| formula | space group | case | measured | theory | remark | result |
|---|---|---|---|---|---|---|
| HfO2 | P42/nmc | at 15 GPa | - | PBE | - | ΔV/V_0 -6.806 % |
| intermetallic K4AgAuBi2 | C2/m | - | - | r2SCAN | - | shortest Au nearest-neighbour distance 2.763 Å; largest Au–ligand distance in the first coordination shell 2.763 Å |
| intermetallic V2RuFe | P4/mmm | (100) in-plane biaxial strain of +0.8% | - | LAK | doubtful | density of states within about 0.2 eV of the Fermi energy 0.954 states/eV per atom; spin polarisation of the electronic states near the Fermi level 3.90 %; largest local spin magnetic moment μ_spin 2.358 μ_B |
| Si3C2Sn | P3m1 | pressure: 4 GPa | - | LAK | - | density of states within about 0.2 eV of the Fermi energy 0.262 states/eV per atom |
| intermetallic LuYIn4Ga2 | Pmm2 | (001) in-plane biaxial strain of +1% | - | vdW-DF-C09 | - | density of states within about 0.2 eV of the Fermi energy 0.401 states/eV per atom; ΔE vs. the undeformed cell 1.809 meV per atom; average in-plane stress (σ_xx + σ_yy)/2 (tensile > 0) 1.210 GPa |
| Li2HfWO6 | C2 | -1.6% uniaxial strain along [001] | - | PBE | doubtful | effective mass of electrons 2.51 m0 |
| strontium magnesium tungsten oxide (Sr2MgWO6) | I4/m | (001) in-plane biaxial strain of -2% | - | PBE | doubtful | effective mass of electrons 1.28 m0 |
| maricite NaMnPO4 | - | (100) in-plane biaxial strain of -1.5% | unstrained NaMnPO4 (Pnma): volume 11.46 Å³/atom (diffraction) | r2SCAN | not the ground state | V/N 11.6 Å3/atom |
| InGa3Te4 | P3m1 | +4.5% biaxial strain in the (0001) plane | - | PBE+D3(BJ) | - | (0001) out-of-plane strain -2.689 % |
| cadmium zinc selenide (CdZn4Se5) | R3m | (0001) in-plane biaxial strain of -0.5% | - | PBEsol | - | lattice parameter a 4.021 Å; c-axis lattice parameter 50.02 Å; density 5.468 g/cc; average nearest-neighbour interatomic distance 2.453 Å; shortest Se nearest-neighbour distance 2.431 Å; largest Se–ligand distance in the first coordination shell 2.618 Å |
| hexagonal BaTiO3 | P63/mmc | - | volume 13.21 Å³/atom (296 K, diffraction) | PET-OMAD-S (machine-learned potential) | - | V/N 13.0 Å3/atom |
| cubic K2SnCl6 | Fm-3m | +2.25% (001) biaxial strain, out-of-plane dimension fixed | - | PBE | - | computed lowest direct band-gap energy E_dir 2.494 eV |
| zirconium niobium nitride (Zr2Nb3N5) | R-3m | pressure: 3 GPa | - | PBE | - | computed band gap 0.00 eV |
| intermetallic Sc2GaAl | Cmmm | - | - | MACE-MPA-0 (machine-learned potential) | without LO-TO splitting | maximum zone-center phonon frequency (no LO-TO splitting) 290 cm^-1 |
| zinc-blende GaAs | F-43m | at 3 GPa | GaAs (sphalerite, F-43m) at ambient pressure: band gap 1.43 eV (at Γ) | PBE0@PBE | - | computed lowest direct band-gap energy E_dir 2.294 eV |
| tantalum nitride (Ta2N) | P63/mmc | - | Ta2N (phase not stated): formation enthalpy -270.3 kJ/mol, or -0.93378 eV/atom (298.15 K) | PET-MAD-S 1.6 (machine-learned potential) | - | formation enthalpy -0.81 eV atom⁻¹ |